Computed values

FePbGe (space group P4/mbm) / r2SCAN meta-GGA / net magnetic moment μ: 0.85 μ_B/atom
iron nickel silicide Fe2NiSi (space group P4/mmm) / MS1 / net magnetic moment μ: 1.08 μ_B/atom [measured: Fe2NiSi (inverse Heusler, Hg2CuTi type, F-43m): saturation moment per atom = 1.025 μB (SQUID magnetometry)]
rhenium iron silicide ReFe2Si (space group Fm-3m) / r2SCAN meta-GGA / net magnetic moment μ: 0.71 μ_B/atom
gadolinium chromium germanide GdCr2Ge2 (space group I4/mmm), lattice parameters set to NpCr2Ge2 values / PBEsol+U / net magnetic moment μ: 1.40 μ_B/atom
intermetallic TaNbCo3Ni3 (space group Amm2) / rMS-RPBEl / net magnetic moment μ: 0.16 μ_B/atom
intermetallic MnCoPd2Ni2 (space group P2/m), ε_[010] = +0.75%, uniaxial / GGA-PBEsol / net magnetic moment μ: 1.17 μ_B/atom
intermetallic Fe5CoNi (space group Cm) / DFT-LDA / net magnetic moment μ: 2.15 μ_B/atom
iron platinum nickel nitride Fe2PtNiN (space group P4/mmm), under 10 GPa / r2SCAN meta-GGA / net magnetic moment μ: 1.30 μ_B/atom
intermetallic TiTaNbCo (space group F-43m), lattice parameters set to TiTaMoCo values / r2SCAN meta-GGA / net magnetic moment μ: 0.11 μ_B/atom
intermetallic Sc2Fe2CoAl (space group C2/m), (100) in-plane biaxial strain of +1% / GGA-PBEsol / net magnetic moment μ: 0.55 μ_B/atom
tungsten niobium chromium nitride WNb2Cr2N5 (space group Imm2) / r2SCAN meta-GGA / net magnetic moment μ: 0.48 μ_B/atom
molybdenum iron boride MoFe3B4 (space group Pm) / r2SCAN meta-GGA / net magnetic moment μ: 0.88 μ_B/atom
intermetallic CrCu7 (space group Fm-3m) / DFT-LDA / net magnetic moment μ: 0.49 μ_B/atom
praseodymium ruthenium aluminum carbide Pr2Ru2Al2C (space group C2/m) / HSE03 / net magnetic moment μ: 0.60 μ_B/atom
MnFe6Ge (space group P-6m2), +2.4% uniaxial strain along [11-20] / r2SCAN meta-GGA / net magnetic moment μ: 2.37 μ_B/atom
intermetallic Fe4CoPt3 (space group P4/mmm) / GGA-PBEsol / net magnetic moment μ: 1.75 μ_B/atom
iron boride Fe3B (space group I-42m), (001) in-plane biaxial strain of -1.5% / r2SCAN meta-GGA / net magnetic moment μ: 1.65 μ_B/atom
CoPt3 (space group Pm-3m), +2% biaxial strain in the (110) plane / HSE06 hybrid DFT / net magnetic moment μ: 0.77 μ_B/atom [measured: unstrained Co0.25Pt0.75 (Pm-3m): saturation moment per atom = 0.61 μB]
intermetallic MnIrPt6 (space group I4/mmm), (001) in-plane biaxial strain of +1.2% / r2SCAN meta-GGA / net magnetic moment μ: 0.00 μ_B/atom
sodium barium vanadium fluoride NaBaVF6 (space group P312), (0001) in-plane biaxial strain of -1% / rSCAN / net magnetic moment μ: 0.22 μ_B/atom
Mn2Fe9Co (space group P-6m2), -4.5% uniaxial strain along [0001], other dimensions held / GGA-PBEsol / net magnetic moment μ: 0.00 μ_B/atom
cadmium manganese germanide CdMnGe (space group P4/nmm), lattice parameters set to CdMnSi values / r2SCAN+rVV10 / net magnetic moment μ: 0.00 μ_B/atom
lanthanum manganese platinum germanide LaMnPtGe2 (space group I-4m2), -3% biaxial strain parallel to (001), zero out-of-plane strain / HSE06 hybrid DFT / net magnetic moment μ: 0.00 μ_B/atom
intermetallic FePd2Cu (space group I4/mmm), ↑↑↓↓ spin order / DFT-LDA / net magnetic moment μ: 0.00 μ_B/atom
Ta4ReWMnFe (space group Pmm2) / GGA-PBEsol / net magnetic moment μ: 0.04 μ_B/atom
MgMnTeO6 (space group P312), under 4 GPa / DFT-LDA (remark: not the ground state) / net magnetic moment μ: 0.33 μ_B/atom
CoCuO4 (space group Cmmm) / GGA-PBEsol / net magnetic moment μ: 0.30 μ_B/atom
intermetallic VFe6Ir (space group P4/mmm) / r2SCAN+SOC (remark: doubtful) / net magnetic moment μ: 1.80 μ_B/atom
intermetallic Co2Pt2Cu3 (space group C2/m), (001) in-plane biaxial strain of -0.75% / GGA-PBEsol / net magnetic moment μ: 0.54 μ_B/atom
rutile VO2 (space group P4_2/mnm) / GGA-PBEsol / net magnetic moment μ: 0.33 μ_B/atom
intermetallic CoPtAl2 (space group P2_1) / r2SCAN meta-GGA / net magnetic moment μ: 0.26 μ_B/atom
intermetallic MnPd2In (space group I4/mmm) / v2-sregTM / net magnetic moment μ: 1.05 μ_B/atom